orthorhombic ordered Si0.5Ge0.5 (No. 40), -0.8% uniaxial strain parallel to [100]; PBEsol (remark: without LO-TO splitting); top zone-centre optical mode: 473 cm⁻¹ [experimental value: Si0.5Ge0.5 (diamond-type random alloy, Fd-3m): highest zone-centre phonon = 490 cm⁻¹ (film, 300 K, Raman scattering)]
Al8P3As5 (R3m), +2% biaxial strain in the (0001) plane; r²SCAN; calculated energy band gap: 1.66 eV
cubic tin(IV) nitride (No. 220); r²SCAN (remark: doubtful: it includes the strain energy of another functional's geometry); formation energy: 0.23 eV per atom
alpha-BiB3O6 (C2), -2.4% uniaxial strain along [001], other dimensions held; PBEsol; lowest zone-center optical phonon frequency (negative if imaginary): 125.4 cm⁻¹; mean electronic dielectric constant ε∞: 3.506; directionally averaged long-wavelength refractive index: 1.873 [experimental value: unstrained BiB3O6 (C2): refractive index = 1.919 (single crystal, greatest principal value); unstrained BiB3O6 (monoclinic, C2): electronic permittivity = 3.3 (single crystal, along c, 300 K, polarized IR reflectivity)]
trigonal NbSi4C3Ge2 (No. 156); PBEsol; DOS within ~0.2 eV of EF: 0.386 states/eV per atom
Sn2GeSi (P3m1); GFN1-xTB (tight binding); Hill shear modulus: 21.30 GPa; aggregate Young's modulus Y (VRH): 57.63 GPa; elastic stiffness c11: 94.46 GPa; elastic stiffness c12: 49.35 GPa; elastic stiffness c13: 47.99 GPa; elastic stiffness c33: 108.4 GPa
rhombohedral ordered Mg0.5Zn0.5Se (No. 160); SevenNet-l3i5 (machine-learned potential); lowest zone-center optical phonon frequency (negative if imaginary): 47.95 cm⁻¹
GeSiN2O (Cm), -2.25% biaxial strain in the (001) plane, other dimensions held; CHGNet 0.3.0 (machine-learned potential); E_strained − E_unstrained: 7.894 meV atom⁻¹; average in-plane stress (tensile positive): -4.148 GPa
hexagonal MgNi4Ge (No. 187), at 10 gigapascals; PET-OMat-S (machine-learned potential); cell volume per atom: 11.4 Å³ per atom
monoclinic scandium tantalate (No. 4); PBEsol; average electron effective mass: 1.93 m₀
monoclinic CuNi2Co (No. 10), biaxial ε∥ = -1.2%, (010) plane; EAM (force field); cell volume per atom: 11.0 Å³ per atom
tetragonal diindium pentatelluride (No. 87); PET-OMat-S (machine-learned potential); formation energy: -0.24 eV per atom [experimental value: In2Te5 (phase not stated): formation enthalpy = -175.3 kJ/mol (298.15 K)]
tetragonal lanthanum aluminum germanide (No. 109), +0.75% uniaxial strain parallel to [110]; PBE; cell volume per atom: 23.9 Å³ per atom [experimental value: unstrained LaAlGe (I41md): volume = 23.23 Å³/atom (diffraction)]
t-zirconium oxide, biaxial ε∥ = +2.4%, (001) plane; PBE (remark: without LO-TO splitting); top zone-centre optical mode: 609 cm⁻¹ [experimental value: unstrained ZrO2 (tetragonal, P42/nmc): highest zone-centre phonon = 648 cm⁻¹ (powder, Raman spectroscopy)]
rhombohedral GeZnO2 (No. 166); r²SCAN; orientationally averaged effective hole mass (harmonic average): 0.671 m₀
NbMoCSi (Pmm2); r²SCAN; DOS within ~0.4 eV of EF: 0.589 states/eV per atom; energy difference ΔE with respect to the P3m1 arrangement having 14% dissimilar-atom pairs: 7.690 meV atom⁻¹
CrNiAs (P-62m); PBE; highest spin magnetic moment among all atomic sites: 2.800 μB [experimental value: ordered moment = 1.25 μB (powder, for Cr, neutron diffraction)]
trigonal AlScCu2O4 (No. 164); SevenNet-l3i5+D3(BJ) (machine-learned potential); elastic stiffness c44: 21.93 GPa; Hill-averaged Poisson ratio: 0.354; longitudinal acoustic velocity (polycrystalline average): 6.803 km s⁻¹; polycrystalline shear wave velocity: 3.235 km s⁻¹; elastic-constant Debye temperature TD: 482.5 K
hexagonal Pt5Lu (No. 191); PBEsol; cell volume per atom: 17.5 Å³ per atom
antifluorite lithium telluride (No. 225), -3% uniaxial strain parallel to [001]; PBEsol; lowest zone-center optical phonon frequency (negative if imaginary): 261.6 cm⁻¹; mean electronic dielectric constant ε∞: 5.141; directionally averaged long-wavelength refractive index: 2.267; extraordinary minus ordinary refractive index: -0.018
orthorhombic ordered SnS1.5Se0.5 (No. 44); vdW-DF (remark: doubtful); orientationally averaged effective hole mass (harmonic average): 0.626 m₀
SnCuO2, isolated sheet, both in-plane lattice constants changed by +1.6%; RPBE (remark: doubtful); work function φ: 5.10 eV
germanium(II) oxide, isolated sheet; LDA; calculated direct band gap: 1.915 eV
trigonal TiSiC2 (No. 156), -2% uniaxial strain parallel to [0001]; PBE; lowest zone-center optical phonon frequency (negative if imaginary): 104.0 cm⁻¹; mean electronic dielectric constant ε∞: 12.51; directionally averaged long-wavelength refractive index: 3.537
rhombohedral phosphorus triiodide (No. 148), at 2 gigapascals; rev-vdW-DF2; orientationally averaged effective hole mass (harmonic average): 0.670 m₀
monoclinic HfZrSiO6 (No. 3); LDA (remark: doubtful); orientationally averaged effective hole mass (harmonic average): 2.314 m₀
rhombohedral VLiF3 (No. 148), (0001) plane strained biaxially by -4.5%, remaining dimensions unchanged; PBEsol; magnetic moment per atom: 0.00 μB per atom
monoclinic NiCoGeSi (No. 6); WC (remark: doubtful: it includes the strain energy of another functional's geometry); formation energy: -0.42 eV per atom
monoclinic Al3Sc2YN6 (No. 8); PBEsol; average electron effective mass: 0.33 m₀
monoclinic ordered In0.25Sc0.5Al0.25N (No. 10); r²SCAN; cell volume per atom: 11.0 Å³ per atom
2H-indium(III) arsenide; LDA; lowest zone-center optical phonon frequency (negative if imaginary): 38.75 cm⁻¹
wurtzite indium(III) antimonide (No. 186); PET-OMat-S (machine-learned potential); cell volume per atom: 36.5 Å³ per atom [experimental value: InSb (F-43m): volume = 34.12 Å³/atom (diffraction)]